First-principles data

As measured, unstrained AlCuO2 (R-3m) has an electronic permittivity of 5.1 (single crystal, in the basal plane, fit to refractive-index dispersion from interference fringes). When AlCuO2 (R-3m, No. 166) (lattice fixed to that of CuRhO2) is calculated with PBEsol, the lowest optical phonon at the zone centre (negative if imaginary) is 156.1 cm⁻¹, the mean electronic relative permittivity is 5.275, the long-wavelength refractive index (mean over directions) is 2.297 and the birefringence (extraordinary less ordinary index) is -0.253. We ran PET-OMat-S (machine-learned potential) on YScN2 (C2/m, No. 12) and found that its lowest optical phonon at the zone centre (negative if imaginary) is 107.5 cm⁻¹. We ran SevenNet-l3i5 (machine-learned potential) on TaFeSr2O6 (P4/mmm, No. 123) and found that its lowest optical phonon at the zone centre (negative if imaginary) is 70.94 cm⁻¹. When Ge3Si5 (Pmm2, No. 25) is calculated with PBEsol, the lowest optical phonon at the zone centre (negative if imaginary) is 77.52 cm⁻¹. When Ba2ZrSnO6 (P4/mmm) (+3% uniaxial strain along [001], other dimensions held) is calculated with PBEsol, the lowest optical phonon at the zone centre (negative if imaginary) is 77.06 cm⁻¹, the mean electronic relative permittivity is 4.838, the long-wavelength refractive index (mean over directions) is 2.200 and the birefringence (extraordinary less ordinary index) is 0.010. We ran LDA on InGaPSb (Pmm2) (-1% biaxial strain in the (001) plane) and found that its lowest optical phonon at the zone centre (negative if imaginary) is 46.07 cm⁻¹. When CuPt-ordered Ga2PAs (-1.5% [0001] uniaxial strain) is calculated with MACE-MPA-0 (machine-learned potential), the lowest optical phonon at the zone centre (negative if imaginary) is 74.14 cm⁻¹. When FeIr3 (Pm-3m) is calculated with PBE (remark: not the ground state), the lowest optical phonon at the zone centre (negative if imaginary) is 92.66 cm⁻¹. We ran EAM (force field) on Pd5Co2Fe3 (C2/m, No. 12) and found that its lowest optical phonon at the zone centre (negative if imaginary) is 74.00 cm⁻¹. We ran PET-OMat-S (machine-learned potential) on hcp Re (uniaxial [1-100] strain of +1.6%, laterally clamped) and found that its lowest optical phonon at the zone centre (negative if imaginary) is 103.9 cm⁻¹. When Ba2PCl (R-3m, No. 166) (uniaxial [1-100] strain of +4.5%, laterally clamped) is calculated with PBE, the lowest optical phonon at the zone centre (negative if imaginary) is 55.68 cm⁻¹. When rock-salt ScN (Fm-3m) (+3% biaxial strain in the (001) plane) is calculated with PBE, the lowest optical phonon at the zone centre (negative if imaginary) is 175.5 cm⁻¹.